First-principles data

ureyite (CrNaSi$_2$O$_6$) was studied in vdW-DF2, where its bulk modulus equals 116 GPa. As measured, it has a bulk modulus of 134 GPa (with a fitted pressure derivative of 2.0, by high-pressure x-ray diffraction, on a single crystal).
CsCl-type ammonium chloride (P$\bar{4}$3m, #215) was studied in LAK, where its bulk modulus equals 30 GPa. In experiments on NH4Cl (solid, Pm-3m), the bulk modulus is 19.7 GPa.
Within BEEF-vdW, Reuss's bound, as under hydrostatic pressure, rhombohedral elemental bismuth is found to have a bulk modulus of 22 GPa. When it is measured, the bulk modulus is 31.3 GPa (cast).
Within PBE+D3, cobalt ferrite (Imma, #74) (remark: D3 may have made this false) is found to have a bulk modulus of 176 GPa. Measurements on CoFe2O4 (inverse spinel, Fd-3m) find a bulk modulus of 179.4 GPa (298 K, reciprocal of measured compressibility).
YAB (yttrium aluminium borate) (R32, #155) was studied in r2SCAN, where its bulk modulus equals 206 GPa.
Within r2SCANh, L12 ScAl3 (Pm-3m) is found to have a bulk modulus of 96 GPa. As measured, it has a bulk modulus of 99 GPa (L1_2, 298 K).
L12 Rh$_3$Nb was studied in MS2, where its bulk modulus equals 283 GPa.
Within PET-OMat, Reuss's bound at 300 K, on a structure that the potential relaxed and DFT didn't, rutile zinc(II) fluoride (P4$_2$/mnm, #136) is found to have a bulk modulus of 86 GPa. In experiments on it, the bulk modulus is 110.54 GPa (rutile, 298 K, adiabatic, Hill average of single-crystal constants, ultrasonic pulse).
Ti$_2$CS MAX phase was studied in optB86b-vdW, where its bulk modulus equals 188 GPa. As measured, Ti2CS (P63/mmc) has a bulk modulus of 191 GPa (powder, 298 K, high-pressure XRD).
rock-salt TaC (Fm-3m) was studied in r2SCAN+D4, where its bulk modulus equals 344 GPa. In the lab, it shows a bulk modulus of 283 GPa (rock salt, single crystal, from measured single-crystal elastic constants).
filled skutterudite Fe$_4$PrP$_{12}$ was studied in rev-vdW-DF2, where its bulk modulus equals 159 GPa.
Within HSE06, orthorhombic perovskite scandium orthoaluminate is found to have a bulk modulus of 229 GPa. As measured, it has a bulk modulus of 218 GPa (orthorhombic perovskite, 298 K).